First-principles data

beta-ZrNCl, sheet, N = 2 layers; HSEsol; theoretical Eg 2.81 eV; vs measured: bulk ZrNCl (R-3m): band gap 3.0 eV